DFT results

Calculations on rhombohedral Cs₄Rb₈Cu₁₂SbO₄(AsO₄)₇ in #160 with r²SCAN yield an atomic volume of 18.3 Å^3/atom.

Calculations on triclinic NaY₁₁Zr₃TcO₂₄ in #1 with r²SCAN yield an atomic volume of 14.2 Å^3/atom.

With r2SCAN+rVV10, we obtain for GeS2 in P3221 an atomic volume of 35.3 Å^3/atom. Experiment gives GeS2 (I-42d) a volume of 22.88 Å³/atom (diffraction).

Calculations on cubic Zn₂₄Be₇SiTe₃₂ in #215 with HSEsol yield an atomic volume of 26.7 Å^3/atom.